| Crystal | Space group | System | Theory | Remark | Result | expt. |
|---|---|---|---|---|---|---|
| anatase-type SnO2 (100) surface | - | 6.0 Å film | DFT (r2SCAN) | - | ionization energy 6.74 eV | SnO2 (P42/mnm): ionisation energy = 7.9 eV (valence band maximum relative to vacuum) |
| Pb | - | (0001)-oriented film, about 15 Å thick, with Sn for the outermost Pb | DFT (r2SCAN) | - | density of states within about 0.2 eV of the Fermi level 0.628 states/eV per atom | - |
| Rb2PtC2 | P-3m1 | (11-20) surface, 8.2 Å film | DFT-PBE | - | electron affinity 1.92 eV | - |
| Cu2O | Pn-3m, cubic | N-on-O substitution (N_O), 1 in 8 | SevenNet-0 (machine-learned potential) | - | substitution energy 2.32 eV | - |
| TeSe5 | P1 | neutral Se vacancy (site 2 of 5), 30-atom cell | DFT (r2SCAN) | doubtful | computed gap between filled and empty levels 0.000 eV | - |
| HfSiO4 | P21 | B substituting for Si (site 1 of 2), 1 in 4 | DFT-PBEsol | - | net spin moment of the cell 1 μB; largest spin moment on one atom 0.283 μB | - |
| SnSi7C8 | R3m | - | SCAN | - | computed widest gap near the Fermi level 0.451 eV; computed gap between filled and empty levels 0.451 eV | - |
| Al3Ga2InAs5P | Cm, monoclinic | - | MACE-MPA-0+D3(BJ) (machine-learned potential) | - | formation energy -0.36 eV/atom | - |
| SnGeF4 | P2_1, monoclinic | two-dimensional structure, 2 layers | rVV10 | doubtful | hole mass (harmonic mean over directions) 4.808 m_e | - |
| CoIrGeSi (001) surface | P2_1, monoclinic | 9.6 Å film | DFT-PBE | - | mean distance to the nearest neighbour 2.338 Å; distance between the film's outermost nuclei 8.856 Å; shortest distance between two atoms 2.246 Å | - |
| PtSnS4 | P2/m, monoclinic | two-dimensional structure, 2 layers | r²SCAN+rVV10 | - | ionization energy 6.38 eV | - |
| rock-salt VC | Fm-3m | Nb substituting for V, 1 in 16 | DFT (r2SCAN) | - | density of states within about 0.4 eV of the Fermi level 0.524 states/eV per atom | - |
| beta-cristobalite SiO2 | I-42d | Ga substituting for Si, under +1% of biaxial strain in the (001) plane, 1 in 8 | hybrid DFT (HSE06) | - | computed widest gap near the Fermi level 6.480 eV; computed gap between filled and empty levels 0.000 eV; net spin moment of the cell 1 μB; largest spin moment on one atom 0.173 μB | undoped SiO2 (phase not stated): band gap = 9.0 eV (indirect) |
| TiWO4 | P2/c, monoclinic | - | DFT-PBE | without LO-TO splitting | highest zone-center phonon frequency 723 cm-1 | - |
| hexagonal VB2 (11-20) surface | - | 9.0 Å film | MACE-MPA-0 (machine-learned potential) | - | surface energy 3.39 J/m2 | - |
| Zn5SeTe4 | I-4 | (100) surface, 18.9 Å film | DFT-PBEsol | - | electron affinity 4.10 eV | - |
| GaReBe4 | F-43m, cubic | Ge-on-Ga substitution (Ge_Ga), 1 in 8 | DFT-PBEsol | - | lattice constant a 6.170 Å; mean distance from the doped site to its 16 nearest neighbours 2.589 Å; change in volume per atom -0.038 % | - |
| NiZrSi2 (100) surface | Pmn2_1, orthorhombic | 7.7 Å film | DFT (LDA) | - | density of states within about 0.2 eV of the Fermi level 0.338 states/eV per atom | - |
| CdZnSe2 | P3m1 | As substituting for Se (next to 1 Cd and 3 Zn), 1 in 18 | DFT (LDA) | - | lattice constant a 4.060 Å; lattice constant c 6.771 Å; mean distance from the doped site to its 4 nearest neighbours 2.415 Å; change in volume per atom -0.349 % | - |
| Co2PdNi | R-3m | - | DFT-PBEsol | - | formation energy 0.08 eV/atom | - |
| AlGa3O6 | R3, rhombohedral | - | PBE+D3 | - | computed band gap 3.00 eV | Al0.5Ga1.5O3 (alloy, monoclinic beta, C2/m): band gap = 5.15 eV (film, XPS energy loss onset) |
| CaF2 (311) surface | Fm-3m, cubic | 9.7 Å film | HSE06@PBE | - | computed smallest direct gap 7.978 eV | bulk CaF2 (fluorite, Fm-3m): smallest direct gap = 11.7 eV (single crystal, Γ15-Γ1 interband transition, above exciton peak, reflection spectra) |
| 1T-SnSSe | - | two-dimensional structure, 4 layers | PBE+D3(BJ) | - | hole mass (harmonic mean over directions) 0.427 m_e | - |
| Ge4SSeTe2 | Pm, monoclinic | neutral Ge-site vacancy (V_Ge) (next to 1 Se and 2 Te), 32-atom cell, from the pure elements | DFT-PBE | doubtful: it includes the strain energy of another functional's geometry | formation energy 1.06 eV | - |
| ilmenite-type TiCdO3 (10-11) surface | - | 17.3 Å film | DFT-PBEsol | - | electron affinity 3.45 eV | - |
| NaCl-type MgSe | - | - | DFT-PBE | - | lattice constant a 5.509 Å | a = 5.463 Å (rock-salt) |
| Ga3AsP2 | Cc, monoclinic | - | PBE+D3(BJ) | doubtful: it includes the strain energy of another functional's geometry | formation energy -0.36 eV/atom | - |
| FeNi (100) surface | C2/m, monoclinic | 8.3 Å film | DFT (r2SCAN) | - | density of states within about 0.2 eV of the Fermi level 0.934 states/eV per atom; spin polarisation near the Fermi level -65.69 %; largest spin moment on one atom 3.100 μB | - |
| HfS2 | - | neutral S antisite on the Hf site (S_Hf) in a sheet, 36-atom cell | HSE06@PBE | doubtful | ionization energy 6.85 eV | - |
| KCl | - | - | HSE06@PBE | - | computed widest gap near the Fermi level 6.335 eV; computed gap between filled and empty levels 6.335 eV | band gap = 8.5 eV |
| B2 YRh | Pm-3m | (110) surface, 14.4 Å film | PET-MAD-S 1.6 (machine-learned potential) | - | surface energy 1.41 J/m2 | - |
| Zn3Cd2S5 | Cm, monoclinic | Mg-on-Zn substitution (Mg_Zn) (site 2 of 3), 1 in 9 | PET-OMat-S (machine-learned potential) | - | substitution energy -1.26 eV | - |